DFT results

At the HSEsol level, the HfSi2C3 (110) surface (space group Cmc2_1) (5.0 Å thick film) shows an ionization energy of 4.13 eV.
At the vdW-DF2 level, the PtPdAuIn (110) surface (space group Pmm2) (9.5 Å thick film) shows a surface energy of 0.69 J/m².
According to PET-OMat-S (machine-learned potential), Cu4Al (space group R-3m) has a volume of 12.5 Å³ per atom.
According to r2SCAN, InAlN2 (space group R3m) has a volume of 12.9 Å³ per atom.
At the r2SCAN level, the CoNi2Si6 (100) surface (space group I4/mmm) (5.7 Å thick film) (remark: doubtful: it includes the strain energy of another functional's geometry) shows a surface energy of 1.73 J/m².
According to PBEsol, Tc3Ni (space group Pm-3m) has a volume of 13.0 Å³ per atom.
At the HSE06 level, the NaHS (100) surface (space group P2_1/m) (11.3 Å thick film) shows an ionization energy of 5.66 eV.
According to PW91, the B1 YN (001) surface (22.1 Å thick film) has an ionization energy of 3.25 eV.
At the PBE level, Be-site Ga in β-quartz BeF2 (1/9 substitution) shows a net spin moment of the cell of 1 μB and a largest spin moment on one atom of 0.329 μB.
At the LDA level, the Pt2S2SeTe (010) surface (space group Cm) (5.6 Å thick film) shows a work function of 5.57 eV.
At the rev-vdW-DF2 level, a freestanding sheet of SnZnS2 (space group R3m) (2-layer) shows a hole mass (harmonic mean over directions) of 2.087 m_e.
At the PBEsol level, InSbNi2O6 (space group R3) shows a largest spin moment on one atom of 1.379 μB. Experiment gives InSbNi2O6 (R3) an ordered moment of 1.89 μB (trigonal corundum-related Ni3TeO6 type, for Ni, 1.7 K, neutron powder diffraction).